Computed values

Pb2V2Te5 [P-3m1, trigonal]; rVV10; magnetic moment 0.5 μB/atom
AgCu4Al5 [C2/m]; DFT-r2SCAN; V/N 14 Å³ per atom
PdPt [Fd-3m, cubic]; MACE-MPA-0 (machine-learned potential); total-energy difference E − E(ordered R-3m) 0.083 meV/atom
Fe7Co [Im-3m], -2% biaxial strain in the (001) plane; DFT-PBEsol; magnetic moment 2.2 μB/atom
zincblende SiGe [F-43m, cubic], +0.8% biaxial strain in the (001) plane; optB88-vdW; elastic strain energy 1.236 meV/atom; average in-plane stress (σxx + σyy)/2 (tensile > 0) 1.103 GPa
h-MgO [P63/mmc], -2.4% biaxial strain in the (11-20) plane; DFT-PBE; V/N 11 Å³ per atom; vs experiment: unstrained MgO (Fm-3m): volume = 9.35 Å³/atom (300 K, diffraction)
CsCl-type LaZn [Pm-3m]; DFT-PBE; V/N 27 Å³ per atom; vs experiment: volume = 26.37 Å³/atom (diffraction)
tetragonal SrC2 [I4/mmm, tetragonal], -3% uniaxial strain along [110]; HSE06@PBE; calculated lowest direct band-gap energy E_dir 3.596 eV
W3S5Se [Cm, monoclinic], +2% biaxial strain in the (001) plane; PBE+D3(BJ); V/N 18 Å³ per atom
NbCu [P63/mmc, hexagonal]; DFT-PBE; volumetric mass density 7.807 g/cm³; mean distance to the closest neighbouring atom 2.485 Å; unit cell dimension a 4.037 Å; unit-cell parameter c 4.716 Å; average nearest-neighbor distance at the 6-coordinate Nb site 2.612 Å
Mg2CdZn3O6 [Pmmm], +0.8% biaxial strain in the (001) plane; DFT-r2SCAN; unit cell dimension a 3.079 Å; cell length b 4.421 Å; unit-cell parameter c 9.159 Å; volumetric mass density 6.036 g/cm³; mean distance to the closest neighbouring atom 2.122 Å; shortest O–neighbor distance in the first coordination shell 2.083 Å
alpha-Zr [P63/mmc, hexagonal]; PET-OMAD-S (machine-learned potential); V/N 22 Å³ per atom; vs experiment: volume = 23.28 Å³/atom (diffraction)
Al3AsSb2 [P-4m2, tetragonal], +0.75% uniaxial strain along [001]; PET-OMat-S (machine-learned potential); elastic strain energy 0.272 meV/atom; axial stress under uniaxial loading (tensile positive) 0.427 GPa
B1 LaAs, +1% uniaxial strain along [111], other dimensions held; DFT-PBEsol; elastic strain energy 0.928 meV/atom; axial stress under uniaxial loading (tensile positive) 1.087 GPa
TaWCo3Cu [R3m]; MACE-MPA-0 (machine-learned potential); elastic stiffness coefficient c44 73.23 GPa
LiHS [Ama2, orthorhombic], +2.25% shear strain between [001] and [010]; DFT-PBEsol; calculated lowest direct band-gap energy E_dir 3.233 eV
Mg2Zn3O5 [R3m, rhombohedral], +2.4% biaxial strain in the (0001) plane, other dimensions held; DFT-PBE; calculated lowest direct band-gap energy E_dir 1.131 eV; vs experiment: Zn0.6Mg0.4O (alloy, wurtzite, P63mc): optical gap = 4.35 eV (film, 298 K, direct-gap plot, excitonic edge, barrier layer, optical transmittance)
PbC3 [P-4m2, tetragonal], on the lattice of GeC3; DFT-PBEsol; mean density of states in a window of roughly ±0.2 eV centred on EF 0.037 states/eV per atom
Ni3AgCu2Sn2 [Cmmm, orthorhombic], +1.6% biaxial strain in the (100) plane; DFT-r2SCAN; mean density of states in a window of roughly ±0.4 eV centred on EF 0.497 states/eV per atom
As4S3Te3, 2D sheet; DFT-PBEsol; electron affinity χ 4.8 eV
Ag3AuCu2Sn2 [Amm2, orthorhombic], -1.5% biaxial strain in the (001) plane; rSCAN; V/N 17 Å³ per atom
Al2SiO5 [Cmcm, orthorhombic]; PET-MAD-S 1.6+D3(BJ) (machine-learned potential); V/N 9 Å³ per atom; vs experiment: Al2SiO5 (P-1): volume = 9.19 Å³/atom (diffraction)
LaYAl2O6 [I-42m]; DFT-PBEsol; formation energy from the elements -3.4 eV atom⁻¹
Sc3InAlN5 [Imm2, orthorhombic], +0.75% biaxial strain in the (001) plane; DFT-PBE; distance from In to its farthest first-shell neighbor 2.320 Å; out-of-plane strain normal to (001) -0.365 %
SnSiO4 [P21, monoclinic]; r2SCAN+D3(BJ) (remark: doubtful: it includes the strain energy of another functional's geometry); formation energy from the elements -2.2 eV atom⁻¹
GeSi5C5Sn [R3], +2% biaxial strain in the (0001) plane; MS2; me* 0.36 m0
Ba2ZrTiO6 [P4/mmm, tetragonal], -1% biaxial strain in the (001) plane; DFT-PBE; V/N 14 Å³ per atom
NaLaZr2O6 [I-42m]; MACE-MPA-0 (machine-learned potential); relative energy vs. the Imm2 polymorph 19.18 meV/atom
Nb4CN3 [Pm, monoclinic], -1% biaxial strain in the (100) plane; DFT-PBE; V/N 12 Å³ per atom
CdAl2CGe [P3m1]; DFT-PBE; formation energy from the elements 0.2 eV atom⁻¹
GeSi5N8 [Pm, monoclinic]; PET-MAD-S 1.6 (machine-learned potential); V/N 11 Å³ per atom
MnZnSe2 [C2/m], -2% biaxial strain in the (001) plane; DFT (LDA); magnetic moment 0.0 μB/atom